r2SCAN gives EuSc2ThO6 (Pmn21) a mean atomic volume of 13.2 A^3/atom.
r2SCAN gives the lanthanum platinum germanide LaPtGe (#62) a mean atomic volume of 21.8 A^3/atom.
r²SCAN+rVV10 predicts that the silver telluride Ag₆Te (#123) has a calculated density of 9.24 g/cm^3, a formation energy ΔE_cp relative to the most competing phases of 79 meV atom⁻¹, a cohesive energy (E_coh) of 3.03 eV per atom and a density of states at the Fermi level of 0.29 per eV per atom.
HSE06 predicts that intermetallic CsAu (#63) has a calculated bandgap of 0.36 eV. When CsAu (Pm-3m) is measured, the band gap is 2.5 eV.
r²SCAN+U predicts that the sodium lithium chromium fluoride Na₂LiCrF₆ (#14) has a mean atomic volume of 10.9 A^3/atom.
r²SCAN+D4 gives SO₂Cl₄ (#43) a calculated density of 1.95 g/cm^3 and a formation energy ΔE_cp relative to the most competing phases of 137 meV atom⁻¹.
r²SCANh predicts that LiNaGeF₆ (#150) has a calculated bandgap of 8.63 eV.
r²SCAN+rVV10 gives Co₃Fe₂O₁₀H₅ (#1) a largest local moment of 3.83 Bohr magnetons, a magnetization of 0.00 T and a magnetic energy difference ΔE = E_other − E_FM (lowest-energy other order) of -22 meV per magnetic atom.
r2SCAN gives the calcium cobalt gallium silicide Ca₂Co₂GaSi₃ (#38) an enthalpy of formation of -0.40 eV per atom.
r2SCAN gives the silver cadmium oxide Ag₂CdO₄ (#13) a calculated density of 6.57 g/cm^3, a formation energy ΔE_cp relative to the most competing phases of 157 meV atom⁻¹ and a cohesive energy (E_coh) of 2.89 eV per atom.
r²SCAN+rVV10 gives FeSbO4 (Pnc2) a calculated density of 6.20 g/cm^3, a formation energy ΔE_cp relative to the most competing phases of -71 meV atom⁻¹ and a cohesive energy (E_coh) of 4.85 eV per atom. Experiment gives FeSbO4 (rutile, P42/mnm) a density of 6 g/cm³ (powder).
r2SCAN gives the sodium bromide NaBr₂ (#166) a mean atomic volume of 31.5 A^3/atom.